Calculated properties

We ran TASK on Np2Rh2Sn (P4/mbm, #127) (+2% [001] uniaxial strain) and found that its net magnetic moment μ is 1.50 μB/atom.
When C8H24Cl2CuN4O8 (P-1) is calculated with r2SCAN+D3(BJ), the net magnetic moment μ is 0.02 μB/atom.
We ran r2SCAN on MgCdCo2Ni2In2 (P-4m2, #115) (4 GPa) and found that its net magnetic moment μ is 0.34 μB/atom.
We ran HSE06 on Co2NiMoO6 (R3) (remark: doubtful) and found that its net magnetic moment μ is 0.40 μB/atom.
As measured, unstrained EuPtGe3 (BaNiSn3-type tetragonal, I4mm) has a saturation moment per atom of 1.3 μB (single crystal, in a saturating field, 1.85 K, magnetisation). We ran r2SCAN on EuPtGe3 (I4mm, #107) (strained +0.75% in shear between [100] and [001]) and found that its net magnetic moment μ is 1.36 μB/atom.
When Cr2Ni2AgAu3 (Fmmm, #69) is calculated with r2SCAN+rVV10, the net magnetic moment μ is 1.06 μB/atom.
When PuPt2 (Fd-3m) is calculated with PBEsol+SOC, the net magnetic moment μ is 1.57 μB/atom.
We ran LDA on AgMn2SbTe4 (I-42m) (on the lattice of AgCu2SbTe4) and found that its net magnetic moment μ is 1.09 μB/atom.
When CaMnAs (P4/nmm, #129) (4.5 GPa) is calculated with r2SCAN, the net magnetic moment μ is 1.32 μB/atom.
We ran PBEsol on Fe5Ni4Si3 (Imm2, #44) and found that its net magnetic moment μ is 1.01 μB/atom.
As measured, Fe2C (χ, C2/c) has a saturation moment per atom of 1.17 μB. When diiron carbide (Fe2C) (I4/mcm, #140) is calculated with r2SCAN, the net magnetic moment μ is 1.58 μB/atom.
We ran WC on NaPbMnH6 (F-43m) and found that its net magnetic moment μ is 0.22 μB/atom.
As measured, FeCo2Sn (Fm-3m) has a saturation moment per atom of 1.295 μB (film, 5 K, magnetometry). When FeCo2Sn (P4/mmm, #123) ((001) biaxial strain, ε = +0.8%) is calculated with PBEsol+SOC, the net magnetic moment μ is 1.32 μB/atom.
We ran LDA on BaIrPtO6 (P312, #149) and found that its net magnetic moment μ is 0.26 μB/atom.
We ran SCAN on SrMnF6 (P312, #149) and found that its net magnetic moment μ is 0.38 μB/atom.
When CrAu2 (Pnma, #62) is calculated with LDA (remark: not the ground state), the net magnetic moment μ is 1.22 μB/atom.